monoclinic FeAsO4 (P21/c), Ni substituting for Fe, 1 in 8 by HSE06 (remark: not the ground state; doubtful) => calculated max. energy gap near EF 1.901 eV
LiNbO3-type ZnGeO3 (R3c), Cd substituting for Zn, 1 in 8 by DD-PBE0 => calculated max. energy gap near EF 4.077 eV, calculated HOMO-LUMO gap 4.077 eV
Cu₂NiO₄Sn (P2/m), neutral O self-interstitial (Oᵢ), 32-atom cell by r2SCAN+rVV10 => calculated max. energy gap near EF 0.375 eV, calculated HOMO-LUMO gap 0.375 eV
β-GaSe (P63/mmc), Rh substituting for Se, 1 in 16 by RS-DDH => calculated max. energy gap near EF 1.140 eV, calculated HOMO-LUMO gap 0.000 eV; vs lab value: undoped GaSe (P63/mmc): band gap 2.0 eV
CaO₄W (C2/c), Mg substituting for Ca (Mg_Ca), 1 in 4 by HISS => calculated max. energy gap near EF 6.409 eV, calculated HOMO-LUMO gap 6.409 eV
ordered Ga₀.₇₅Al₀.₂₅N (Pmm2), neutral Ga antisite on the Al site (Ga_Al), 32-atom cell by r2SCAN => calculated max. energy gap near EF 2.627 eV, calculated HOMO-LUMO gap 2.627 eV; vs lab value: Ga0.75Al0.25N (alloy): optical gap 4.2 eV (film, nanostructure, 10 K, approximate absorption edge, waveguide layer in GaN quantum dot heterostructure, photoluminescence excitation)
tetradymite-type Bi2Te2Se (R-3m), Sb substituting for Bi, 1 in 14 by ωB97X => calculated max. energy gap near EF 4.616 eV, calculated HOMO-LUMO gap 4.616 eV; vs lab value: undoped Bi2Te2Se (kawazulite, rhombohedral tetradymite-type, R-3m): band gap 0.3 eV (single crystal, 295 K, infrared reflectance with Kramers-Kronig analysis)
CuSbS2 (P-1), neutral S vacancy (4-fold site), 32-atom cell by r2SCAN => calculated max. energy gap near EF 0.797 eV, calculated HOMO-LUMO gap 0.797 eV; vs lab value: undoped CuSbS2 (phase not stated): band gap 1.55 eV (300 K, indirect, optical absorption)
AgO₂Pd (C2/m), neutral vacancy on the Pd sublattice (V_Pd) (4-fold site), 24-atom cell by HSE06 => calculated max. energy gap near EF 0.407 eV, calculated HOMO-LUMO gap 0.350 eV, maximum site-projected spin moment 0.351 μ_B
Cs2SiS3 (C2/m), neutral S-on-Si antisite, 36-atom cell by revPBE0 => calculated max. energy gap near EF 2.276 eV, calculated HOMO-LUMO gap 2.118 eV
HfO₈SnZn₄ (P2/m), neutral H interstitial (Hᵢ), 28-atom cell by HSE06 => calculated max. energy gap near EF 3.228 eV, calculated HOMO-LUMO gap 0.000 eV
CdSnSe2 (P-1), neutral Sn interstitial, 24-atom cell by HSE06 => calculated max. energy gap near EF 0.366 eV, calculated HOMO-LUMO gap 0.366 eV
CdCu₂S₃SeSn (Cm), neutral vacancy on the S sublattice (V_S) (site 1 of 2), 32-atom cell by HISS => calculated max. energy gap near EF 1.620 eV, calculated HOMO-LUMO gap 1.620 eV
CsRbBr2F2 (I4mm) by PBEsol => calculated max. energy gap near EF 2.424 eV, calculated HOMO-LUMO gap 2.424 eV
ordered GeS₀.₃₇₅Se₀.₅Te₀.₁₂₅ (Cm) by r2SCAN => calculated max. energy gap near EF 0.247 eV, calculated HOMO-LUMO gap 0.247 eV
MgAl2O4 (Cmcm), Cd substituting for Al, 1 in 20 by HSE06 => calculated max. energy gap near EF 5.432 eV, calculated HOMO-LUMO gap 1.192 eV, cell spin magnetic moment 1 μ_B, maximum site-projected spin moment 0.395 μ_B